Simulation summary

Task: estimate the r²SCAN result for La1 Rh2 Si1 (space group #63).
Answer: volumetric mass density 8.22 g/cc, energy relative to competing phases -30 meV per atom, E_coh 5.94 eV/atom and density of states at the Fermi level 0.40 per eV per atom

Task: estimate the PBEsol against the same mixture result for Hg3Re2O8S2 (space group R-3m) (compare: mixture).
Answer: PBEsol energy relative to the mixture of competing phases 57 meV per atom

Task: estimate the GGA-PBE result for Ga1 Ni2 Tb1 (space group #51).
Answer: incompressibility 98 GPa

Task: estimate the r²SCAN result for Cs2 F6 V1 (space group #139) (remark: the magnetic order is undecided).
Answer: total magnetic moment per atom 0.1 Bohr magnetons per atom

Q: What does r2SCAN+rVV10 give for F3 O1 Pa1 (space group #8)?
A: The enthalpy of formation is -4.0 eV/atom.

Q: What does r²SCAN give for AgZnVO4 (space group I-4)?
A: The calculated Eg^dir is 2.57 eV.

Task: estimate the r²SCAN result for Al2 Ni2 Si2 Y3 (space group #38).
Answer: volumetric mass density 5.02 g/cc, E_coh 4.98 eV/atom and density of states at the Fermi level 0.32 per eV per atom

Task: estimate the r2SCAN+U+rVV10 result for Cr1 Cs1 F4 (space group #189).
Answer: average volume per atom 17 Å^3/atom
Measurements on it find a volume of 17.28 Å³/atom (293 K, diffraction).

Task: estimate the r²SCAN result for Co9 H1 (space group #166).
Answer: largest atomic magnetic moment 1.98 μ_B, saturation magnetisation μ_0M_s 1.89 T, magnitude of the spin polarisation P at the Fermi energy 66 % and magnetic energy difference ΔE = E_other − EFM (lowest-energy other order) 14 meV per magnetic atom

Task: estimate the HSE06+D3 result for As1 Mg3 Sb1 (space group #12).
Answer: average volume per atom 25 Å^3/atom

Task: estimate the HSE result for Ge1 S2 Sn1 (space group #26).
Answer: calculated Eg^dir 1.74 eV

Task: estimate the r2SCAN+rVV10 result for B1 C3 N3 Sr2 (space group #8).
Answer: enthalpy of formation -0.4 eV/atom